Simulation summary

Formula & Symmetry & System & Functional & Remark & Atomic volume [Å³/atom] & experimental value \\
\hline
monoclinic MoSn$_{2}$Se$_{6}$ & C2/m, no. 12 & - & rVV10 & not the ground state & 25.4 & - \\
tetragonal InGa$_{2}$PBi$_{2}$ & I$\bar{4}$m2, no. 119 & - & DFT (PBEsol) & - & 29.2 & - \\
trigonal HgZn$_{3}$Te$_{4}$ & P3m1, no. 156 & +1.5% biaxial strain in the (11-20) plane & Stillinger-Weber (force field) & - & 30.1 & - \\
TaAl3 & I4/mmm & - & optB86b-vdW & - & 15.8 & - \\
orthorhombic CuSeO$_{4}$ (copper selenate) & Cmcm, no. 63 & +1.5% uniaxial strain along [100] & SevenNet-0 (machine-learned potential) & - & 12.7 & - \\
Zn3SSe2 & I-4m2 & -1% uniaxial strain along [001] & MACE-MPA-0 (machine-learned potential) & - & 22.5 & - \\
tetragonal Ba$_{4}$CdO$_{5}$ & I4/mmm, no. 139 & - & SevenNet-0 (machine-learned potential) & - & 20.6 & - \\
tetragonal SnSi$_{3}$ & P$\bar{4}$m2, no. 115 & - & AM05 & - & 23.6 & - \\
rhombohedral InGaSe$_{3}$ & R3c, no. 161 & - & revPBE & - & 25.7 & - \\
hexagonal LiRu$_{6}$P$_{4}$ & P$\bar{6}$m2, no. 187 & - & DFT (LDA) & - & 13.1 & - \\
orthorhombic MgZn$_{3}$O$_{4}$ & Pmc2$_{1}$, no. 26 & Pmc21 order with 33% unlike pairs & DFT (PBE) & - & 12.3 & - \\
orthorhombic CuVSSe & Pmm2, no. 25 & - & PET-OMat-S (machine-learned potential) & - & 20.5 & - \\
monoclinic Bi$_{3}$SbTe$_{6}$ & Pm, no. 6 & +4.5% biaxial strain in the (001) plane & PBE+D3(BJ) & - & 34.4 & - \\
hexagonal Ti$_{6}$AlSiC$_{4}$ & P$\bar{6}$m2, no. 187 & +2% biaxial strain in the (0001) plane & PET-OMat-S (machine-learned potential) & - & 12.8 & - \\
Co3Se4 & C2/m & - & MACE-MPA-0 (machine-learned potential) & - & 16.4 & volume 16.40 Å³/atom (diffraction) \\
hexagonal HfN (hafnium nitride) & P6$_{3}$/mmc, no. 194 & - & MS2 & - & 11.4 & HfN (Fm-3m): volume 11.53 Å³/atom (diffraction) \\
trigonal Cd$_{5}$ZnO$_{6}$ & P$\bar{3}$m1, no. 164 & - & DFT (r2SCAN) & - & 12.6 & - \\
trigonal Al$_{3}$As$_{2}$Sb & P3m1, no. 156 & -0.5% biaxial strain in the (0001) plane & DFT (r2SCAN) & - & 24.8 & - \\
Ni4GeSi3 & P21 & - & DFT (PBE) & - & 12.7 & - \\
4H-germanium & - & +2% biaxial strain in the (0001) plane & BLYP & - & 26.6 & unstrained Ge (Fd-3m): volume 22.64 Å³/atom (298 K, diffraction) \\
ZnIn2O4 & Pnma & -1.2% uniaxial strain along [100] & DFT (PBEsol) & - & 12.9 & - \\
ZnSnO2 & P4mm & - & PBE+D3(BJ) & - & 16.8 & - \\
MoP & P-6m2 & at 4.5 GPa & DFT (PBEsol) & - & 13.9 & MoP (P-6m2) at ambient pressure: volume 14.35 Å³/atom (diffraction) \\
orthorhombic BaSrNbZrO$_{6}$ & Pmmm, no. 47 & - & DFT (r2SCAN) & - & 14.0 & - \\
Mo4Te3 & R-3m & - & PBE+D3(BJ) & - & 19.0 & - \\
monoclinic HfTi$_{3}$N$_{4}$ & C2/m, no. 12 & +4.5% biaxial strain in the (001) plane & DFT (r2SCAN) & - & 10.7 & - \\
alpha-Sr2CrO4 & I4/mmm & - & DFT (PBEsol) & - & 12.7 & Sr2CrO4 (Pna21): volume 14.80 Å³/atom (diffraction) \\
wurtzite indium antimonide & P6$_{3}$mc, no. 186 & +2% biaxial strain in the (0001) plane & AM05 & - & 36.5 & unstrained InSb (F-43m): volume 33.85 Å³/atom (diffraction) \\
tetragonal Pb$_{3}$Ti$_{2}$SnO$_{9}$ & P4mm, no. 99 & -2.4% biaxial strain in the (001) plane & DFT (r2SCAN) & - & 13.5 & - \\
monoclinic W$_{2}$Mo$_{2}$SeS$_{7}$ & Cm, no. 8 & +3% biaxial strain in the (100) plane & GFN1-xTB (tight binding) & - & 18.4 & - \\
SrPbRu2O6 & P4/mmm & - & DFT (LDA) & doubtful & 11.8 & - \\
21R-SiC & R3m & +0.5% biaxial strain in the (11-20) plane & GFN1-xTB (tight binding) & - & 11.4 & unstrained SiC (P3m1): volume 10.34 Å³/atom (diffraction) \\